| formula | symmetry | theory | remark | calculated VBM–CBM gap [eV] | experiment |
|---|---|---|---|---|---|
| BiAg2SbO6 | No. 146 | HSE06 | - | 0.63 | - |
| SnPdF8 | No. 5 | HSE06 | - | 2.85 | - |
| Ga5Ag5Te6S4 | No. 3 | HSE06 | - | 1.40 | - |
| Ga5NiSc | No. 123 | r2SCAN | - | 0.00 | - |
| BePt | No. 123 | PBE | - | 0.00 | - |
| LiOH (lithium hydroxide) | No. 129 | r2SCAN+rVV10 | - | 4.86 | - |
| BeZn2S3 | No. 44 | HSE06 | - | 4.11 | - |
| PdMg2La | No. 63 | r2SCAN+rVV10 | - | 0.00 | - |
| KHgSbS3 | C2/c | r2SCAN+rVV10 | - | 1.93 | - |
| Cu3LuBa2O6 | No. 123 | r2SCAN | - | 0.18 | - |
| NpOS | No. 129 | r2SCAN | - | 0.00 | - |
| HfCa2Se4 | No. 227 | r2SCAN | - | 2.79 | - |
| chalcopyrite magnesium silicon phosphide | No. 122 | r2SCAN | - | 1.62 | band gap = 2.03 eV (chalcopyrite, 298 K, pseudodirect, E perpendicular to c, photoconductivity) |
| Mg3PN | No. 62 | r2SCAN | - | 2.05 | - |
| HfGeTe | No. 129 | HSE06 | - | 0.00 | - |
| BaMgHg2S4 | I222 | r2SCAN+rVV10 | - | 1.80 | - |
| ZnScPO | No. 166 | r2SCAN | - | 0.79 | - |
| Tl2Zn2O3 | R32 | HSE06 | - | 2.39 | - |
| GaSbO4 (gallium antimonate) | No. 18 | HSE06 | - | 3.41 | - |
| Li3BN2 | P42/mnm | r2SCAN+rVV10 | - | 3.99 | - |
| sulvanite-type copper tantalum selenide | - | HSE06 | - | 2.47 | band gap = 2.43 eV (powder, optical absorption) |
| Ta3N5 | Cmcm | r2SCAN | - | 1.60 | - |
| ErCsS2 | No. 166 | HSE06 | 4f levels left out | 3.00 | - |
| CuY4Se3 | No. 139 | r2SCAN+rVV10 | - | 0.00 | - |
| TiO2 | Pmmn | HSE06+D3 | - | 4.75 | TiO2 (anatase, I41/amd): band gap = 3.3 eV (powder, UV-vis diffuse reflectance) |
| MoH2 (molybdenum dihydride) | No. 225 | r2SCAN+rVV10 | - | 0.00 | - |
| ScAuO2 | No. 166 | HSE06 | - | 2.95 | - |
| PtRbCsGe | No. 160 | r2SCAN+rVV10 | - | 0.00 | - |
| RaBa3O4 | Pm-3m | HSE06 | - | 3.12 | - |
| MgNa3SbTe | No. 129 | HSE06 | - | 2.12 | - |
| LaPoI | No. 14 | an optimally tuned hybrid with spin-orbit coupling | - | 2.08 | - |
| TiCu3NaSe4 | No. 215 | DD-r2SCANH with spin-orbit coupling | - | 2.61 | - |